{"formula": "AuInSnO4", "sg": "Pmc21", "xc": "r2SCAN", "density [g/cm³]": 8.865, "mean distance to the nearest neighbour [Å]": 2.075, "lattice constant a [Å]": 3.200, "lattice constant b [Å]": 5.853, "lattice constant c [Å]": 9.892, "mean distance from the Au site to its 3 nearest neighbours [Å]": 2.331}
{"formula": "ThMn2Si2", "sg": "I4/mmm", "xc": "PBEsol", "remark": "not the ground state", "density [g/cm³]": 8.258, "mean distance to the nearest neighbour [Å]": 2.499, "lattice constant a [Å]": 3.948, "lattice constant c [Å]": 10.27, "mean distance from the Mn site to its 4 nearest neighbours [Å]": 2.355, "expt.": "a = 4.019, c = 10.483 Å (ThCu2Si2 type, 293 K)"}
{"formula": "lacunar spinel Mo4GaSe8", "case": "under biaxial strain of +0.8% in the (001) plane", "xc": "PBEsol", "density [g/cm³]": 6.888, "mean distance to the nearest neighbour [Å]": 2.444, "shortest distance from Se to its first shell of neighbours [Å]": 2.426, "longest distance from Se to its first shell of neighbours [Å]": 2.718, "strain normal to the (001) plane [%]": -0.739}
{"formula": "C2 Ta1 V1", "sg": "R-3m", "xc": "LDA", "density [g/cm³]": 10.95, "mean distance to the nearest neighbour [Å]": 2.115, "lattice constant a [Å]": 3.030, "lattice constant c [Å]": 14.65, "mean distance from the V site to its 6 nearest neighbours [Å]": 2.097}
{"formula": "Co2 Ge1", "sg": "Pnma", "xc": "PBEsol", "density [g/cm³]": 9.537, "mean distance to the nearest neighbour [Å]": 2.340, "lattice constant a [Å]": 4.945, "lattice constant b [Å]": 3.767, "lattice constant c [Å]": 7.122, "mean distance from the Co site to its 13 nearest neighbours [Å]": 2.551, "expt.": "a = 5.02, b = 3.82, c = 7.26 Å (orthorhombic Co2Si-type, XRD, on the paper's own axes); Co2 Ge1 (hexagonal, P63/mmc): density 8.91 g/cm³ (theoretical)"}
{"formula": "Bi1 Hg1 S2", "sg": "P3m1", "xc": "rev-vdW-DF2", "density [g/cm³]": 6.277, "mean distance to the nearest neighbour [Å]": 2.701, "lattice constant a [Å]": 4.535, "lattice constant c [Å]": 7.037, "mean distance from the Hg site to its 3 nearest neighbours [Å]": 2.704}
{"formula": "Fe1 Nb1 O4", "sg": "Cmmm", "case": "spins antiparallel between neighbouring (110) planes", "xc": "PBEsol", "density [g/cm³]": 5.370, "mean distance to the nearest neighbour [Å]": 1.979}
{"formula": "xenotime YPO4", "sg": "I41/amd", "xc": "PBE", "density [g/cm³]": 4.156, "mean distance to the nearest neighbour [Å]": 1.685, "lattice constant a [Å]": 6.965, "lattice constant c [Å]": 6.057, "mean distance from the P site to its 4 nearest neighbours [Å]": 1.555, "expt.": "density 4.31 g/cm³, a = 6.895, c = 6.028 Å (xenotime)"}
{"formula": "ordered Ga1.5In0.5O3", "sg": "R3", "xc": "PBE", "density [g/cm³]": 6.462, "mean distance to the nearest neighbour [Å]": 1.975, "lattice constant a [Å]": 5.189, "lattice constant c [Å]": 13.88, "mean distance from the In site to its 6 nearest neighbours [Å]": 2.199}
{"formula": "As1 O4 Sc1", "sg": "I-4", "xc": "PBE", "density [g/cm³]": 2.203, "mean distance to the nearest neighbour [Å]": 1.751, "lattice constant a [Å]": 5.761, "lattice constant c [Å]": 8.353, "mean distance from the Sc site to its 4 nearest neighbours [Å]": 1.972}
{"formula": "HfWC2", "sg": "Fd-3m", "xc": "PBE", "density [g/cm³]": 14.13, "mean distance to the nearest neighbour [Å]": 2.229, "lattice constant a [Å]": 8.989}
{"formula": "Ca1 Cl3 K1", "sg": "Pm-3m", "xc": "PBE", "density [g/cm³]": 1.956, "mean distance to the nearest neighbour [Å]": 2.924, "lattice constant a [Å]": 5.400, "mean distance from the Ca site to its 6 nearest neighbours [Å]": 2.700, "expt.": "Ca1 Cl3 K1 (chlorocalcite, Pnma): density 2.155 g/cm³ (X-ray cell)"}